Computed values

triclinic SbAsP₂ (space group P1) by DFT-LDA → volume 21 Å3/atom
orthorhombic FeCoF₂Cl₂ (space group Cmmm) by DFT (PBE) → volume 16 Å3/atom
W4S5Se3 (space group Cm) by MACE-MPA-0+D3(BJ) (machine-learned potential) → volume 19 Å3/atom
orthorhombic Fe₂PtNi (space group Cmmm) by DFT (PBEsol) → volume 12 Å3/atom
triclinic YLaSiGeO₇ (space group P1), +3.6% biaxial strain in the (010) plane by DFT (PBEsol) → volume 15 Å3/atom
BaAl2ZrO6 (space group R32), at 4 GPa by SevenNet-l3i5 (machine-learned potential) → volume 11 Å3/atom
cubic Pb₂FeNbO₆ (space group Fm3̄m), spins ferromagnetic by DFT (PBEsol) → volume 12 Å3/atom
monoclinic TiMoN (space group C2/c) by DFT (PBEsol) → volume 12 Å3/atom
rhombohedral ZrVC₂ (space group R3̄m) by DFT (PBE) → volume 11 Å3/atom
rhombohedral BiSbS₃ (space group R3m) by PET-OMAD-S+D3(BJ) (machine-learned potential) → volume 23 Å3/atom
V3RuCN3 (space group P3m1) by SevenNet-l3i5 (machine-learned potential) → volume 9 Å3/atom
monoclinic ordered Ge₀.₂₅Si₀.₇₅ (space group P2₁/m), at 3 GPa by GFN1-xTB (tight binding) → volume 22 Å3/atom
LaRh3B (space group Pm-3m), +2.25% uniaxial strain along [001] by revPBE → volume 16 Å3/atom; vs measured: unstrained LaRh3B (Pm-3m): volume = 15.27 Å³/atom (diffraction)
cubic Fe₃Ag (space group Pm3̄m) by DFT (PBE) → volume 13 Å3/atom
rhombohedral Rh₂S₃ (dirhodium trisulfide) (space group R3̄c), at 1.5 GPa by PET-OMat-S (machine-learned potential) → volume 16 Å3/atom; vs measured: Rh2S3 (Pbcn) at ambient pressure: volume = 15.54 Å³/atom (diffraction)
tetragonal ordered Ga₀.₇₅In₀.₁₂₅Al₀.₁₂₅N (space group P4̄2m), -1% biaxial strain in the (001) plane by GFN1-xTB (tight binding) → volume 13 Å3/atom
Fe4Co3Ni (space group Im-3m) by MEAM (force field) → volume 12 Å3/atom
anti-CdI2-type dititanium monoxide (space group P3̄m1) by PET-OMat-S (machine-learned potential) → volume 12 Å3/atom
BaSrZr2O6 (space group Imm2), at 16 GPa by rigid-ion Morse (force field) → volume 13 Å3/atom
rhombohedral Li₂NbAsO₆ (space group R3) by DFT (PBE) → volume 11 Å3/atom
SiGe (space group P-3m1) by DFT (PBE) → volume 22 Å3/atom
tetragonal ordered Na₀.₅Li₀.₅Cl (space group P4/mmm) by DFT-LDA → volume 18 Å3/atom
hexagonal Mo₃TlTe₃ (space group P6₃/m), +1.5% uniaxial strain along [11-20] by PET-OMat-S (machine-learned potential) → volume 27 Å3/atom; vs measured: unstrained Mo3TlTe3 (P63/m): volume = 25.20 Å³/atom (diffraction)
hexagonal HgS (mercury(II) sulfide) (space group P6₃mc) by PET-MAD-S 1.6 (machine-learned potential) → volume 26 Å3/atom; vs measured: HgS (F-43m): volume = 25.05 Å³/atom (diffraction)